DFT results

Task: estimate the DFT-PBEsol result for MoSnS2Te2 (C2, monoclinic) (remark: doubtful: it relaxed to a cell whose proportions differ from the given one's by over 8%; without LO-TO splitting).
Answer: highest-frequency Γ mode without LO–TO splitting 464 cm⁻¹

Task: estimate the MACE-MPA-0 (machine-learned potential) result for MnNiIrSn (Pmmm, orthorhombic) (remark: without LO-TO splitting).
Answer: highest-frequency Γ mode without LO–TO splitting 231 cm⁻¹

Q: What does DFT-PBEsol give for Mg2GeO4 (Fd-3m) (+3.6% uniaxial strain along [001]) (remark: without LO-TO splitting)?
A: The highest-frequency Γ mode without LO–TO splitting is 729 cm⁻¹.
In the lab, unstrained Mg2GeO4 (Fd-3m) shows a highest zone-centre phonon of 777 cm⁻¹ (powder, Raman).

Q: What does DFT-PBEsol give for HgZn2Te3 (C2, monoclinic) (remark: without LO-TO splitting)?
A: The highest-frequency Γ mode without LO–TO splitting is 196 cm⁻¹.

Q: What does PET-OMat-S (machine-learned potential) give for Ir2PtCuAl2 (C2) (remark: without LO-TO splitting)?
A: The highest-frequency Γ mode without LO–TO splitting is 321 cm⁻¹.

Task: estimate the hybrid DFT (HSE06) result for TiPdGeSi (Pmn21, orthorhombic) (remark: without LO-TO splitting).
Answer: highest-frequency Γ mode without LO–TO splitting 381 cm⁻¹

Task: estimate the PET-MAD-S 1.6 (machine-learned potential) result for Ag2InF5 (Immm, orthorhombic) (remark: without LO-TO splitting).
Answer: highest-frequency Γ mode without LO–TO splitting 571 cm⁻¹

Q: What does SevenNet-l3i5+D3(BJ) (machine-learned potential) give for Ba2CuNiO4 (C2/m, monoclinic) (-1% biaxial strain in the (001) plane) (remark: without LO-TO splitting)?
A: The highest-frequency Γ mode without LO–TO splitting is 564 cm⁻¹.

Task: estimate the PET-OMat-S (machine-learned potential) result for RbVBr6 (C2/m, monoclinic) (on the lattice of CsVBr6) (remark: without LO-TO splitting).
Answer: highest-frequency Γ mode without LO–TO splitting 231 cm⁻¹

Task: estimate the DFT-PBEsol result for MgCdZn2S4 (R3m) (-3.6% uniaxial strain along [11-20]) (remark: without LO-TO splitting).
Answer: highest-frequency Γ mode without LO–TO splitting 384 cm⁻¹

Q: What does DFT (r2SCAN) give for Sr2Au3Pb (R-3m, rhombohedral) (on the lattice of Sr2Au3Ge) (remark: without LO-TO splitting)?
A: The highest-frequency Γ mode without LO–TO splitting is 180 cm⁻¹.

Q: What does PET-MAD-S 1.6 (machine-learned potential) give for NaLi2VO4 (I-42m, tetragonal) (remark: without LO-TO splitting)?
A: The highest-frequency Γ mode without LO–TO splitting is 827 cm⁻¹.

Q: What does PET-OMAD-S (machine-learned potential) give for BeSe (P42/mnm) (remark: without LO-TO splitting)?
A: The highest-frequency Γ mode without LO–TO splitting is 573 cm⁻¹.
When BeSe (F-43m) is measured, the highest zone-centre phonon is 501 cm⁻¹ (film, Raman scattering).

Q: What does AM05 give for CrB-type VB (Cmcm) (-2.4% uniaxial strain along [010]) (remark: without LO-TO splitting)?
A: The highest-frequency Γ mode without LO–TO splitting is 815 cm⁻¹.

Q: What does DFT (r2SCAN) give for Pd3Ga (Pm-3m, cubic) (remark: without LO-TO splitting)?
A: The highest-frequency Γ mode without LO–TO splitting is 221 cm⁻¹.

Q: What does DFT-PBEsol give for Ta3Mo4 (R3m, rhombohedral) (remark: without LO-TO splitting)?
A: The highest-frequency Γ mode without LO–TO splitting is 237 cm⁻¹.